{"compound": "ZrMoGa", "space_group": "I4/mmm", "method": "r²SCAN", "atomic volume [Å³ per atom]": 18}
{"compound": "Be₂Li₂SiTe₅", "space_group": "C2, #5", "method": "r²SCAN", "atomic volume [Å³ per atom]": 26}
{"compound": "V₂MoO₈ (vanadium molybdenum oxide)", "space_group": "Cm, #8", "method": "r²SCAN", "atomic volume [Å³ per atom]": 13, "lab value": "V2MoO8 (Cmm2): volume 13.18 Å³/atom (diffraction)"}
{"compound": "TaI₂ClF₆", "space_group": "C2/c, #15", "method": "rev-vdW-DF2", "atomic volume [Å³ per atom]": 23}
{"compound": "intermetallic Sc₄Zr₄Pt₇Cu", "space_group": "P4/mmm, #123", "system": "spin polarization neglected", "method": "r²SCAN", "atomic volume [Å³ per atom]": 18}
{"compound": "Sc₂Ru₆C (scandium ruthenium carbide)", "space_group": "Fm3̄m, #225", "method": "LDA", "atomic volume [Å³ per atom]": 13}
{"compound": "cubic BaSnO3", "space_group": "Pm-3m", "method": "r²SCAN+rVV10", "atomic volume [Å³ per atom]": 14, "lab value": "volume 13.87 Å³/atom (diffraction)"}
{"compound": "half-Heusler SnNiHf", "method": "r²SCAN", "atomic volume [Å³ per atom]": 19, "lab value": "volume 18.77 Å³/atom (diffraction)"}
{"compound": "RbLiO (rubidium lithium oxide)", "space_group": "P4/nmm, #129", "method": "r²SCAN+rVV10", "atomic volume [Å³ per atom]": 15, "lab value": "RbLiO (Pnma): volume 17.11 Å³/atom (diffraction)"}
{"compound": "Ra₂P (radium phosphide)", "space_group": "Pnma, #62", "method": "r²SCAN", "atomic volume [Å³ per atom]": 53}
{"compound": "SbF₄", "space_group": "Cm, #8", "method": "r²SCAN+D4", "atomic volume [Å³ per atom]": 16, "lab value": "SbF4 (P21/c): volume 15.59 Å³/atom (diffraction)"}
{"compound": "PNF₂", "space_group": "Cmc2₁, #36", "method": "r²SCAN+D4", "atomic volume [Å³ per atom]": 13, "lab value": "volume 14.20 Å³/atom (diffraction)"}